Computed values

RbN2 (I4/mmm) / DFT-r2SCAN / lowest Γ-point phonon frequency excluding acoustic modes (imaginary reported as negative): 172.8 cm-1
LaPt2B (P6222), +1.5% (0001) biaxial strain / DFT-PBE / mean atomic volume: 18.1 Å³/atom [measured: unstrained LaPt2B (P6222): volume = 17.38 Å³/atom (diffraction)]